According to SevenNet-0 (machine-learned potential), Fe3N2 (R-3c) has a C44 of 56.44 GPa, a ν_VRH of 0.399, a longitudinal wave velocity of the polycrystalline aggregate of 5.546 km/s, a polycrystalline transverse sound velocity of 2.275 km/s and a θ_D from the mean sound velocity of 371.0 K. At the r2SCAN level, Au6Pd2Sn3Sb (Pmm2) (on the lattice of Ni6Pd2Sn3Sb) shows an average DOS within approximately ±0.4 eV of the Fermi level of 0.336 states/eV per atom. According to rVV10, ZrPtS4 (P2/m) (+0.5% [001] uniaxial strain) (remark: doubtful) has a hole conductivity effective mass (directional harmonic mean) of 0.621 mₑ. According to r2SCAN+D3(BJ), C6H6O4 (P21) has an a-axis length of 5.582 Å, a b of 7.028 Å, a unit-cell edge length c of 7.523 Å, a mass density of 1.613 g/cm^3, an average nearest-neighbor distance of 1.163 Å and an angle β between the conventional lattice vectors a and c of 97.55 deg. In experiments on it, a = 5.753, b = 7.029, c = 7.815 Å (single crystal, 173 K, single-crystal X-ray diffraction, on the paper's own axes). At the HSE06 level, CoAuSn6 (R-3) shows a volume per atom of 23.8 A^3/atom. At the rev-vdW-DF2 level, SnO (Pmn21) shows a hole conductivity effective mass (directional harmonic mean) of 0.884 mₑ. At the vdW-DF-C09 level, LaBi2O4Cl (P4/mmm) (under biaxial strain of -0.5% in the (001) plane) shows a calculated min. direct gap of 1.496 eV. Measurements on unstrained LaBi2O4Cl (P21/c) find a band gap of 2.79 eV (powder, optical absorption edge). According to HSE06+D3, C18H12P4 (P-1) (at 1 gigapascals) has a volume per atom of 11.9 A^3/atom. At the PBEsol level, MnFeCo2Ni4 (Pmm2) shows a volume per atom of 10.7 A^3/atom. At the HSE06 level, MnIrCoAl (P4/nmm) (+2.4% [001] uniaxial strain, lateral dimensions fixed) shows a calculated bandgap energy of 0.00 eV. At the LAK level, Sc4SnGeSe2 (P2/m) shows a volume per atom of 22.8 A^3/atom. At the PBEsol level, AuAlTi2O6 (P4/mmm) (at 3 gigapascals) shows a volume per atom of 10.7 A^3/atom. At the HSE06 level, Lu2Ir5B4 (Fmmm) shows a calculated bandgap energy of 0.00 eV. At the r2SCAN level, Ir2Ni (P-3m1) shows a volume per atom of 13.1 A^3/atom. At the HSE06 level, TiNbNiSi3 (Amm2) (remark: doubtful: it includes the strain energy of another functional's geometry) shows a formation energy from the elements of -0.47 eV/atom. According to PBEsol, stannite Cu2CdGeSe4 (I-42m) (+1% biaxial strain in the (001) plane) (remark: doubtful) has a ⟨σ_∥⟩ (tension positive) of 0.702 GPa.